Relaxed structures from a DFT study of Au on Al's site in AlAs (F-43m)

They can include metastable forms and reference structures, such as a clean host or a free molecule. Learned potentials proposed many of the starting structures, and made any amorphous part.

A periodic cell (Al26As27Au, charge +1, net moment 3 μB), relaxed in HSE06:
54
Lattice="-8.5181 0 8.5181 0 8.5181 8.5181 -8.5181 8.5181 0" pbc="T T T"
Al -2.855 2.853 0.049
Al -5.652 5.658 0.037
Au -8.506 8.51 0.013
Al -5.679 2.849 2.841
Al -2.845 5.677 2.841
Al -2.856 0.042 2.858
Al -0.035 2.854 2.855
Al -8.486 5.658 2.866
Al -5.654 8.502 2.864
As -4.262 4.267 4.258
As -7.093 7.105 4.262
As -9.935 9.941 4.274
Al -5.661 0.042 5.663
Al -2.842 2.849 5.675
Al -8.475 2.852 5.664
Al -11.344 5.68 5.691
Al -5.679 5.678 5.673
Al -0.031 5.662 5.657
Al -8.51 8.514 5.685
Al -2.855 8.497 5.663
Al -5.679 11.349 5.684
As -7.098 4.272 7.102
As -9.933 7.106 7.104
As -4.266 7.103 7.095
As -12.761 9.941 7.1
As -7.1 9.941 7.102
As -9.937 12.776 7.099
Al -5.664 2.855 8.48
Al -8.515 5.685 8.522
Al -2.862 5.662 8.484
Al -11.351 8.515 8.526
Al -5.686 8.512 8.516
Al -8.516 11.356 8.52
As -9.933 4.273 9.94
As -12.773 7.105 9.944
As -7.1 7.104 9.937
As -9.934 9.942 9.937
As -4.276 9.936 9.94
As -12.781 12.772 9.95
As -7.1 12.778 9.938
As -15.564 9.989 9.99
As -9.991 15.559 9.996
Al -5.689 5.684 11.349
Al -8.521 8.512 11.351
Al -11.352 11.348 11.358
As -9.941 7.102 12.771
As -7.098 9.937 12.762
As -12.773 9.952 12.782
As -15.606 12.773 12.775
As -9.946 12.771 12.786
As -12.774 15.604 12.78
As -9.976 9.983 15.581
As -12.768 12.771 15.608
As -15.558 15.558 15.564

A periodic cell (Al26As27Au, charge +1, net moment 1 μB), relaxed in HSE06:
54
Lattice="-8.5181 0 8.5181 0 8.5181 8.5181 -8.5181 8.5181 0" pbc="T T T"
Al -5.654 5.657 0.059
Al -2.823 0.076 2.83
Al -5.659 2.828 2.853
Al -8.46 5.651 2.878
Al -5.638 8.507 2.886
As -4.259 4.268 4.26
As -7.083 7.097 4.28
As -9.919 9.944 4.276
Al -5.695 0.077 5.689
Al -2.857 2.835 5.667
Al -11.345 5.692 5.694
Al -5.681 5.665 5.695
Al -0.053 5.668 5.66
Al -8.507 8.512 5.689
Al -5.679 11.356 5.688
As -7.116 4.251 7.108
As -9.934 7.109 7.104
As -4.265 7.107 7.09
As -12.768 9.938 7.119
As -7.099 9.943 7.101
As -9.946 12.751 7.089
Au -8.54 0.088 8.502
Al -5.688 2.839 8.512
Al -8.516 5.689 8.52
Al -2.847 5.673 8.466
Al -11.35 8.512 8.53
Al -5.684 8.514 8.511
Al -8.515 11.353 8.521
As -9.925 4.251 9.923
As -7.1 7.109 9.937
As -9.936 9.943 9.937
As -4.261 9.941 9.915
As -12.776 12.785 9.949
As -12.764 7.1 9.952
As -15.541 9.917 10.03
As -7.085 12.748 9.953
As -9.925 15.533 9.976
Al -11.348 5.664 11.35
Al -5.689 5.693 11.346
Al -8.519 2.846 11.36
Al -8.525 8.514 11.352
Al -11.349 11.355 11.357
As -9.949 7.102 12.764
As -7.12 9.947 12.768
As -12.776 9.964 12.779
As -15.602 12.788 12.782
As -9.953 12.791 12.776
As -12.776 15.619 12.779
Al -11.382 8.525 14.167
Al -8.537 11.368 14.193
As -10.01 9.948 15.525
As -12.776 12.79 15.607
As -15.596 15.536 15.615
Al -11.35 11.361 17.021

A periodic cell (Al26As27Au, charge +1, net moment 3 μB), relaxed in DD-RSH-CAM:
54
Lattice="-8.5181 0 8.5181 0 8.5181 8.5181 -8.5181 8.5181 0" pbc="T T T"
Al -5.652 5.657 0.037
Au -8.507 8.514 0.011
Al -2.854 2.853 0.051
Al -5.679 2.848 2.841
Al -2.845 5.676 2.841
Al -2.856 0.042 2.859
Al -0.036 2.853 2.856
Al -8.486 5.657 2.866
Al -5.655 8.504 2.864
As -4.263 4.268 4.257
As -7.092 7.104 4.261
As -9.936 9.94 4.277
Al -5.66 0.042 5.663
Al -2.842 2.85 5.675
Al -8.473 2.851 5.665
Al -11.344 5.68 5.692
Al -5.678 5.677 5.674
Al -0.032 5.661 5.656
Al -8.509 8.514 5.685
Al -2.855 8.497 5.663
Al -5.679 11.348 5.683
As -7.099 4.273 7.103
As -9.933 7.107 7.103
As -4.267 7.104 7.095
As -12.759 9.941 7.099
As -7.1 9.942 7.101
As -9.936 12.775 7.1
Al -5.663 2.854 8.479
Al -8.515 5.686 8.521
Al -2.863 5.662 8.484
Al -11.351 8.514 8.527
Al -5.686 8.513 8.517
Al -8.515 11.355 8.521
As -9.932 4.273 9.94
As -12.774 7.105 9.945
As -7.1 7.104 9.937
As -9.935 9.942 9.937
As -4.276 9.936 9.94
As -12.781 12.772 9.95
As -7.099 12.779 9.939
As -15.56 9.995 9.994
As -9.997 15.553 10.001
Al -5.689 5.684 11.349
Al -8.521 8.513 11.35
Al -11.353 11.348 11.359
As -9.941 7.103 12.771
As -7.098 9.936 12.762
As -12.773 9.951 12.782
As -15.605 12.772 12.774
As -9.946 12.771 12.787
As -12.774 15.603 12.781
As -9.98 9.988 15.577
As -12.768 12.77 15.608
As -15.553 15.553 15.558

A periodic cell (Al26As27Au, charge +1, net moment 1 μB), relaxed in DD-RSH-CAM:
54
Lattice="-8.5181 0 8.5181 0 8.5181 8.5181 -8.5181 8.5181 0" pbc="T T T"
Al -5.652 5.657 0.059
Al -2.824 0.074 2.829
Al -0.004 2.845 2.841
Al -5.66 2.829 2.852
Al -8.463 5.651 2.88
Al -5.641 8.511 2.882
As -4.26 4.269 4.258
As -7.082 7.098 4.278
As -9.92 9.943 4.276
Al -5.694 0.08 5.69
Al -2.855 2.837 5.666
Al -11.345 5.692 5.695
Al -5.68 5.667 5.694
Al -0.054 5.668 5.657
Al -8.507 8.511 5.688
Al -5.679 11.356 5.688
As -7.116 4.253 7.107
As -9.934 7.11 7.104
As -4.265 7.109 7.09
As -12.765 9.941 7.118
As -7.099 9.943 7.101
As -9.945 12.752 7.091
Au -8.538 0.069 8.506
Al -5.688 2.841 8.512
Al -8.516 5.689 8.52
Al -2.851 5.672 8.467
Al -11.351 8.512 8.53
Al -5.684 8.514 8.512
Al -8.515 11.353 8.522
As -9.926 4.252 9.923
As -7.1 7.109 9.937
As -9.937 9.944 9.938
As -4.261 9.941 9.914
As -12.779 12.784 9.95
As -12.765 7.101 9.953
As -15.539 9.927 10.027
As -7.086 12.751 9.952
As -9.936 15.521 9.984
Al -5.69 5.694 11.347
Al -11.347 5.665 11.351
Al -8.524 8.515 11.352
Al -11.351 11.357 11.358
As -9.95 7.105 12.764
As -7.12 9.949 12.767
As -12.776 9.963 12.779
As -15.602 12.785 12.78
As -9.953 12.79 12.779
As -12.777 15.619 12.78
Al -11.379 8.53 14.172
Al -8.538 11.368 14.195
As -10.005 9.95 15.529
As -12.775 12.786 15.607
As -15.583 15.525 15.601
Al -11.347 11.359 17.021
